DFT results

Compound, Space group, System, Functional, Result, expt.
Pt2Ni, I4/mmm, "(001) surface, 22.0 Å film", DFT-PBEsol, surface energy 2.0 J/m², -
Heusler MnCo2Ge, -, "substitutional chromium impurity at the manganese site (Cr_Mn), with 25% chromium", DFT-PBEsol, density of states within about 0.4 eV of the Fermi level 0.499 states/eV per atom; spin polarisation near the Fermi level 63.58 %; net spin moment of the cell 19 μB; largest spin moment on one atom 2.996 μB, -
γ-indium(II) selenide, -, -, HSE12, calculated widest gap near the Fermi level 1.399 eV; calculated gap between filled and empty levels 1.399 eV, "band gap 1.35 eV (at an unstated temperature, from exciton peaks in transmission)"
Sr2RhCuO6, -, "(100)-oriented film, thickness: approx. 10 Å", DFT-PBEsol, magnetic moment 0.2 μB per atom, -
(1 1 0) AgSnBi surface, "I4mm, no. 107", 11.9 Å slab, OFR2, work function 4.0 eV, -
Sb3Se4, "C2/m, no. 12", -, BEEF-vdW, density of states within about 0.2 eV of the Fermi level 0.232 states/eV per atom, -
Cs2ZrBr5I, "I4mm, no. 107", "substitutional rubidium impurity at the cesium site (Rb_Cs), 1 in every 8 substituted", SCAN+rVV10, calculated widest gap near the Fermi level 2.621 eV; calculated gap between filled and empty levels 2.621 eV, -
MnAt2, "C2/m, no. 12", "neutral lithium at an interstitial site (Li_i), supercell size: 36 atoms", DFT-HSE06, calculated widest gap near the Fermi level 2.511 eV; net spin moment of the cell 0.997 μB; largest spin moment on one atom 4.568 μB, -
Ti8PdSi2Sb4, "C2, no. 5", "neutral oxygen at an interstitial site (O_i), 30-atom cell, chemical potentials of the pure elements", DFT-r2SCAN, formation energy -2.8 eV, -
Sc2SbSe, "P-6m2, no. 187", "substitutional bismuth impurity at the antimony site (Bi_Sb), 1 in every 12 substituted", DFT-r2SCAN, substitution energy 0.7 eV, -
alpha-niobium hemicarbide, "Pnma, no. 62", "substitutional vanadium impurity at the niobium site (site 2 of 2), 1 in every 16 substituted", MACE-MPA-0 (machine-learned potential), substitution energy 0.1 eV, -
La2YLuO6, "R3, no. 146", -, B3PW91, calculated widest gap near the Fermi level 5.881 eV; calculated gap between filled and empty levels 5.881 eV, -